{"formula": "Zr2Ru3PtSi2Ge", "sg": "Amm2", "xc": "PBEsol", "V/N [Å³/atom]": 15.2}
{"formula": "Y2Co3RuGe4", "sg": "P-4m2", "xc": "r2SCAN", "enthalpy of formation [eV/atom]": -0.60}
{"formula": "InB₂P₂Sb", "sg": "P3m1, No. 156", "xc": "PBEsol", "C33 [GPa]": 230.4, "C44 [GPa]": 47.02, "Poisson's ratio ν_H in the Hill approximation": 0.280, "empirical Vickers hardness estimate [GPa]": 7.037, "isotropic aggregate V_P [km s⁻¹]": 5.548, "shear sound speed (polycrystalline) [km s⁻¹]": 3.067}
{"formula": "KAg₂AsO₄", "sg": "I222, No. 23", "xc": "MACE-MPA-0 (machine-learned potential)", "bulk elastic modulus [GPa]": 47}
{"formula": "V₆TeSe", "sg": "P3, No. 143", "case": "under an applied pressure of 12 GPa", "xc": "BLYP", "electronic density of states near the Fermi level (within about 0.4 eV) [states/eV per atom]": 0.602}
{"formula": "Sc2SbSe", "sg": "R-3m", "xc": "LDA", "V/N [Å³/atom]": 21.5}
{"formula": "K₂AgAuSe₂", "sg": "C2/m, No. 12", "xc": "PBEsol", "remark": "doubtful", "effective mass of electrons [m_e]": 0.38}
{"formula": "Pb5HgSe3Te3", "sg": "P3m1", "xc": "HSE06", "calculated smallest valence-to-conduction band gap at the same k-point [eV]": 1.053}
{"formula": "Ti₅In", "sg": "Cmmm, No. 65", "xc": "r2SCAN", "enthalpy of formation [eV/atom]": -0.11}
{"formula": "Rb₃KIn₄As₄H₄", "sg": "R3m, No. 160", "xc": "PET-OMAD-S (machine-learned potential)", "enthalpy of formation [eV/atom]": -0.32}
{"formula": "tetragonal strontium stannate", "case": "ε_biax = +3% in the (001) plane", "xc": "PBEsol", "V/N [Å³/atom]": 13.8, "measured": "unstrained SrSnO3 (Pnma): volume = 13.13 Å³/atom (diffraction)"}
{"formula": "Sb2S2Se", "sg": "Immm", "xc": "mBJ", "optical reflectivity at a wavelength of 589 nm [%]": 53.21, "n at 589 nm": 4.973, "589 nm extinction coefficient": 2.614, "n at 193 nm": 1.071, "193 nm extinction coefficient": 1.388}
{"formula": "Cu₂MnGeS₄", "sg": "I4̄2m, No. 121", "xc": "rVV10", "V/N [Å³/atom]": 19.6}
{"formula": "Cu2Au3Sb", "sg": "Cmmm", "xc": "PET-MAD-S 1.6 (machine-learned potential)", "remark": "without LO-TO splitting", "highest optical phonon frequency at Γ [cm-1]": 141}
{"formula": "NaInGa₄Se₈", "sg": "P4̄2m, No. 111", "case": "lattice fixed to that of CuInGa₄Se₈", "xc": "PBEsol", "calculated band gap E_g [eV]": 0.65}
{"formula": "V₂ReS₆", "sg": "Cm, No. 8", "xc": "r²SCAN-L", "electronic density of states near the Fermi level (within about 0.2 eV) [states/eV per atom]": 0.441}
{"formula": "ZrTiPd₂", "sg": "P4/mmm, No. 123", "xc": "SevenNet-0 (machine-learned potential)", "softest optical mode frequency at q = 0 (negative if unstable) [cm-1]": -56.36}
{"formula": "Hf₃ZrCu₄", "sg": "P4/mmm, No. 123", "xc": "HLE17", "remark": "doubtful", "highest spin moment of any atom [μ_B]": 0.600}
{"formula": "C₂H₇N₃O₂", "sg": "P1̄, No. 2", "xc": "LDA", "remark": "doubtful: it includes the strain energy of another functional's geometry", "enthalpy of formation [eV/atom]": -0.45}
{"formula": "In₂AsSb", "sg": "P4/nmm, No. 129", "case": "starting from the P4/nmm structure", "xc": "SevenNet-0 (machine-learned potential)", "V/N [Å³/atom]": 27.8}
{"formula": "MoIrSi", "sg": "Pnma, No. 62", "case": "lattice fixed to that of MoCoSi", "xc": "HSEsol+SOC", "calculated band gap E_g [eV]": 0.00}
{"formula": "CsRbF4", "sg": "I41/amd", "xc": "HSE06", "remark": "doubtful", "effective mass of electrons [m_e]": 3.77}
{"formula": "Br", "sg": "Immm", "xc": "PET-OMat-S (machine-learned potential)", "remark": "doubtful: it includes the strain energy of another functional's geometry", "E − E(Cmce) [meV atom⁻¹]": 128.9}
{"formula": "Zr₂IrCo", "sg": "R3̄m, No. 166", "xc": "HSE12s", "calculated band gap E_g [eV]": 0.00}